According to r²SCAN, HfCrSi (space group Pnma, No. 62) has a bulk modulus of 134 GPa.

According to r²SCAN, Li4ZnF6 (space group P-31m) has a computed band gap of 6.91 eV.

According to r²SCAN, titanium monotelluride (TiTe) (space group P4/nmm, No. 129) has a volume of 23.5 Å³ per atom. Experiment gives TiTe (P63/mmc) a volume of 20.34 Å³/atom (diffraction).

According to r²SCAN, YCo3Cu2 (space group P6/mmm) has a net moment of 0.00 μB per atom.

According to r²SCAN, lead indium niobate (Pb₂InNbO₆) (space group R3, No. 146) has an electronic permittivity by r2SCAN of 5.80.

At the r²SCAN level, Ni₂MnTeO₆ (space group R3, No. 146) shows a computed least direct gap of 1.06 eV.

At the r²SCAN level, LuNi₂Pb (space group Fm3̄m, No. 225) shows a computed band gap of 0.00 eV.

At the r²SCAN level, Cs₄PdSn₄ (space group P3, No. 143) shows a density of 4.55 g/cm³ and a cohesive energy of 2.45 eV/atom.

At the r2SCAN+rVV10 level, CdSnSeBr2 (space group Pnma) shows a density of 5.36 g/cm³, an energy above competing phases of 106 meV/atom and a cohesive energy of 2.81 eV/atom.

At the PBE level, ZrNiBi (space group F4̄3m, No. 216) shows a bulk modulus of 103 GPa.

At the HSE06 level, OsPTe (space group P2₁/c, No. 14) shows a computed band gap of 1.58 eV.

At the r²SCAN level, Mo₂Fe₃Si (space group P6₃/mmc, No. 194) shows a volume of 12.7 Å³ per atom.

At the r2SCAN+U+rVV10 level, potassium manganese chloride (KMnCl₃) (space group Pnma, No. 62) shows a volume of 23.9 Å³ per atom.

At the r²SCAN level, V₃BC (space group C2/m, No. 12) shows a bulk modulus of 259 GPa.

According to r²SCAN, MoNi6Zn (space group Pmm2) has a density of 9.46 g/cm³, an energy above competing phases of 55 meV/atom, a cohesive energy of 4.43 eV/atom and a states at Fermi level of 0.74 per eV per atom.

At the r²SCAN level, Ba₆Zn₅Al₂Si₇ (space group P3m1, No. 156) shows an energy of formation of -0.40 eV per atom.

At the PBE level, NiSiP (space group P2₁/c, No. 14) shows an energy of formation of -0.35 eV per atom.

According to r²SCAN, Cr₂SnS₄ (space group Imma, No. 74) has a volume of 20.0 Å³ per atom.

According to HSE06, γ-lithium beryllium silicate has a computed least direct gap of 7.69 eV.

At the PBE level, CsU₂Te₆ (space group Immm, No. 71) shows a density of 6.84 g/cm³, an energy above competing phases of -53 meV/atom, a cohesive energy of 3.80 eV/atom and a states at Fermi level of 1.31 per eV per atom.

According to PBE, MgFe2 (space group Fd-3m) has an energy of formation of 0.09 eV per atom.

At the PBE+U level, calcite-type iron borate (space group R3̄c, No. 167) shows a net moment of 0.00 μB per atom.

At the HSEsol level, sodium phosphide (Na₃P) (space group P6₃cm, No. 185) shows a computed least direct gap of 1.08 eV, a density of 1.83 g/cm³ and an energy above competing phases of -150 meV/atom. In the lab, Na3P (hexagonal, P63/mmc) shows a density of 1.74 g/cm³ (calculated density).

According to PBE, Zr₄W₃ (space group P6/mmm, No. 191) has a shear modulus of 47 GPa and a Young's modulus of 128 GPa.